Sr3CoO5 (P63mc) by r2SCAN+U => formation energy from the elements -2.34 eV per atom
Ba2YbSbO6 (Fm-3m) by DFT (r2SCAN) => average volume per atom 14.7 Å^3/atom [experiment: volume 14.65 Å³/atom (diffraction)]
Cs2TlNiO4 (P-1) by r2SCAN+U => volumetric mass density 4.71 g/cc, E_hull (compound itself excluded from the hull) 68 meV atom⁻¹
lanthanum tungsten nitride (LaWN3) (R-3c), spin-restricted by DFT (r2SCAN) => bulk modulus B 247 GPa
Ho3NiPt2Sn3 (P-62m) by DFT-PBE => average volume per atom 21.1 Å^3/atom
Mg2Cu2ZnSi (Ama2) by DFT (r2SCAN) => average volume per atom 14.5 Å^3/atom
LaSnP2 (P4/nmm) by DFT-PBE => formation energy from the elements -0.70 eV per atom
Mg2AlO2(BO3) (P2/m) by DFT (r2SCAN) => net magnetic moment μ 0.00 μB/atom